Cu$_3$PSe$_4$ (space group Pmn2$_1$), (001) in-plane biaxial strain of -3%, no out-of-plane cell relaxation | DFT-r2SCAN | computed E$_g$ (direct) 0.610 eV; vs experimental value: unstrained Cu3PSe4 (Pmn21): band gap 1.35 eV (optical band gap)
La$_3$NOS$_2$ (space group C2/m) | DFT-HSE06 | computed E$_g$ (direct) 2.950 eV